Q: What does DFT (PBE) give for Sn_As in As₂In₄PSb (space group Amm2, no. 38) (25% Sn substitution)?
A: The lattice constant a is 4.447 Å, the lattice constant b is 8.993 Å, the lattice constant c is 12.51 Å, the mean distance from the doped site to its 4 nearest neighbours is 2.797 Å and the change in volume per atom is 2.562 %.

Q: What does DFT (PBE) give for barium iron cobalt arsenide (BaFeCoAs₂) (space group I4̄m2, no. 119)?
A: The lattice constant a is 3.925 Å, the lattice constant c is 12.89 Å, the density is 6.722 g/cm³, the mean distance to the nearest neighbour is 2.545 Å and the shortest distance between two atoms is 2.330 Å.

Q: What does DFT (PBEsol) give for TaAs (space group P63/mmc)?
A: The lattice constant a is 3.341 Å, the lattice constant c is 7.025 Å, the density is 12.51 g/cm³, the mean distance to the nearest neighbour is 2.609 Å and the mean distance from As to its 6 nearest neighbours is 2.609 Å.

Task: estimate the DFT (PBE) result for P_O (next to 2 Al and 1 Sn) in gallium aluminum tin oxide (Ga₂Al₂SnO₈) (space group C2/m, no. 12) (6.25% P substitution).
Answer: lattice constant a 12.03 Å, lattice constant b 3.193 Å, lattice constant c 9.570 Å, mean distance from the doped site to its 3 nearest neighbours 2.343 Å and change in volume per atom 7.656 %

Task: estimate the DFT (r2SCAN) result for As_Ge (site 3 of 7) in Ge₇Si₉ (space group P3m1, no. 156) (14.3% As substitution).
Answer: lattice constant a 3.925 Å, lattice constant c 25.59 Å, mean distance from the doped site to its 4 nearest neighbours 2.433 Å and change in volume per atom 0.656 %

Q: What does DFT (PBE) give for HfWTe8 (space group P422)?
A: The lattice constant a is 6.583 Å, the lattice constant c is 7.011 Å, the density is 7.559 g/cm³, the mean distance to the nearest neighbour is 2.865 Å and the shortest distance between two atoms is 2.854 Å.

Task: estimate the DFT (PBE) result for tungsten molybdenum nitride (WMoN₂) (space group Pmm2, no. 25).
Answer: lattice constant a 2.868 Å, lattice constant b 2.877 Å and lattice constant c 4.980 Å

Task: estimate the PBE+D3(BJ) result for Br_S (next to 3 V) in tungsten vanadium sulfide (WVS₄) (space group P6̄m2, no. 187) (25% Br substitution).
Answer: lattice constant a 3.176 Å, lattice constant c 12.25 Å, mean distance from the doped site to its 3 nearest neighbours 2.507 Å and change in volume per atom 5.344 %

Q: What does DFT (PBEsol) give for Cd_Bi in Mg-Bi compound Mg₃Bi (space group Pm3̄m, no. 221) (12.5% Cd substitution)?
A: The lattice constant a is 4.541 Å, the mean distance from the doped site to its 12 nearest neighbours is 3.110 Å and the change in volume per atom is -1.442 %.

Q: What does DFT (PBE) give for WC-type NbN (space group P-6m2)?
A: The lattice constant a is 2.961 Å and the lattice constant c is 2.882 Å.
When it is measured, a = 2.95, c = 2.772 Å (WC type, N-deficient, NbN0.80-NbN0.90).

Q: What does DFT (PBEsol) give for Si substituting for Al (site 1 of 2) in Ga3Al2N5 (space group Cm) (1 in 6)?
A: The lattice constant a is 10.44 Å, the lattice constant b is 3.143 Å, the lattice constant c is 7.699 Å, the mean distance from the doped site to its 4 nearest neighbours is 1.785 Å and the change in volume per atom is -0.247 %.

Task: estimate the DFT (PBEsol) result for Au_Cd in cadmium mercury selenide (CdHgSe₂) (space group P3m1, no. 156) (sublattice concentration 1/9).
Answer: lattice constant a 4.311 Å, lattice constant c 7.073 Å, mean distance from the doped site to its 4 nearest neighbours 2.558 Å and change in volume per atom -0.762 %

Task: estimate the DFT (PBE) result for C_N (next to 2 Hf, 2 Ti and 2 Zr) in hafnium zirconium titanium nitride (HfZr₂TiN₄) (space group Cmmm, no. 65) (6.25% C substitution).
Answer: lattice constant a 6.381 Å, lattice constant b 9.044 Å, lattice constant c 3.203 Å, mean distance from the doped site to its 6 nearest neighbours 2.234 Å and change in volume per atom 0.415 %

Task: estimate the DFT (LDA) result for a two-dimensional crystal of titanium telluride (TiTe₂).
Answer: lattice constant a 3.626 Å and height between the outermost atoms 3.473 Å

Q: What does DFT (PBEsol) give for cobalt nickel silicide (CoNiSi₂) (space group Pmc2₁, no. 26)?
A: The lattice constant a is 3.117 Å, the lattice constant b is 5.741 Å, the lattice constant c is 5.182 Å, the density is 6.225 g/cm³, the mean distance to the nearest neighbour is 2.255 Å and the shortest distance between two atoms is 2.240 Å.

Q: What does DFT (PBE) give for In_Si (site 2 of 3) in Ge₁₁Si₃ (space group Cm, no. 8) (sublattice concentration 1/9)?
A: The lattice constant a is 7.012 Å, the lattice constant b is 4.044 Å, the lattice constant c is 23.20 Å, the mean distance from the doped site to its 4 nearest neighbours is 2.605 Å and the change in volume per atom is 1.400 %.

Q: What does DFT (PBEsol) give for diamond cubic Si (space group Fd3̄m, no. 227)?
A: The lattice constant a is 5.431 Å.
In experiments on Si (Fd-3m), a = 5.43 Å (face-centred cubic).

Task: estimate the DFT (PBEsol) result for Ge_Ga (site 2 of 3) in indium gallium nitride (InGa₃N₄) (space group P3m1, no. 156) (16.7% Ge substitution).
Answer: lattice constant a 3.287 Å, lattice constant c 10.73 Å, mean distance from the doped site to its 4 nearest neighbours 1.962 Å and change in volume per atom 1.626 %

Q: What does rVV10 give for BiGeSbTe₄ (space group R3m, no. 160)?
A: The lattice constant a is 4.386 Å, the lattice constant c is 42.19 Å, the density is 6.477 g/cm³, the mean distance to the nearest neighbour is 3.047 Å and the mean spacing of the layers is 14.06 Å.

Q: What does DFT (PBEsol) give for P_N (site 3 of 6) in gallium aluminum nitride (Ga₅AlN₆) (space group Cm, no. 8) (sublattice concentration 1/18)?
A: The lattice constant a is 11.85 Å, the lattice constant b is 3.208 Å, the lattice constant c is 7.625 Å, the mean distance from the doped site to its 4 nearest neighbours is 2.211 Å and the change in volume per atom is 3.683 %.

Q: What does DFT (PBEsol) give for BrSbSr (space group Fdd2, no. 43)?
A: The lattice constant a is 4.930 Å, the lattice constant b is 10.21 Å, the lattice constant c is 15.94 Å, the density is 4.789 g/cm³, the mean distance to the nearest neighbour is 3.029 Å and the shortest distance between two atoms is 2.889 Å.

Q: What does DFT (PBEsol) give for Ti substituting for Ta in ZrTaC2 (space group R-3m) (1 in 7)?
A: The lattice constant a is 3.206 Å, the lattice constant c is 15.79 Å, the mean distance from the doped site to its 6 nearest neighbours is 2.222 Å and the change in volume per atom is -0.462 %.

Q: What does DFT (r2SCAN) give for Ba2CaMoO6 (space group I4/m)?
A: The lattice constant a is 5.918 Å and the lattice constant c is 8.429 Å.
Experiment gives Ba2CaMoO6 (I4/m) a = 5.901, c = 8.393 Å (tetragonal tilted double perovskite (a0a0c-), 10 K, TOF neutron powder diffraction).

Q: What does DFT (PBE) give for As₂Ga₃P (space group P3m1, no. 156)?
A: The lattice constant a is 4.008 Å and the lattice constant c is 9.802 Å.